First-principles data

Crystal, Space group, Case, Theory, Result, experiment
TaC, P3m1, at a pressure of 2 GPa, PBEsol, V/N 13.6 Å^3/atom, TaC (Fm-3m) at ambient pressure: volume 11.04 Å³/atom (diffraction)
RuCoSi2, P21, +3.6% shear deformation between [010] and [100], PBEsol, average distance from each atom to its closest neighbor 2.321 Å; minimum first-shell coordination distance d_min of Co 2.294 Å; distance from Co to its farthest first-shell neighbor 2.875 Å, -